Computed values

Calculations on InGaS2 in No. 2 with r2SCAN+rVV10 yield an electron effective mass of 0.34 electron masses.

In experiments on SbF3 (Ama2), the volume is 16.76 Å³/atom (diffraction). Calculations on SbF3 in Pnma with HSE06+D3 yield a volume of 15.9 Å³ per atom.

Calculations on CaMg2Sn2 in No. 139 with r2SCAN yield a density of 4.25 g/cm³, an energy above competing phases of 123 meV/atom, a cohesive energy of 2.76 eV/atom and a states at Fermi level of 0.29 per eV per atom.

Calculations on PdSiSe in No. 29 with r2SCAN yield a density of 6.61 g/cm³, an energy above competing phases of 132 meV/atom and a cohesive energy of 4.23 eV/atom.

With r2SCAN, we obtain for NaZrS2 in No. 166 a volume of 19.8 Å³ per atom.

With linear response in PBEsol, we obtain for YAl in Pm-3m an electron-phonon coupling λ of 0.21.

With r2SCAN, we obtain for CaPdIn4 in No. 63 a width of the hyperbolic range of photon energy of 0.00 eV, a chroma C* of 3, a lightness L* of 86, a redness a* of 1, a yellowness b* of 3 and a least plasma energy over polarisations of 4.54 eV.

Calculations on Cs2HfI6 in P-3m1 with r2SCAN yield a density of 4.87 g/cm³, an energy above competing phases of 22 meV/atom and a cohesive energy of 3.14 eV/atom.

Calculations on MnOs in No. 123 with PBEsol yield a density of 16.17 g/cm³ and a states at Fermi level of 0.87 per eV per atom.

Calculations on CaCu2Ga2 in I4/mmm with PBEsol yield a formation energy of -0.29 eV per atom.

With r2SCAN+D4, we obtain for SbAsO4 in No. 15 a magnetic moment of 0.00 μB per atom.

With HSE06, we obtain for KNaS2O3 in No. 164 a calculated least direct gap of 4.69 eV and a density of 2.11 g/cm³.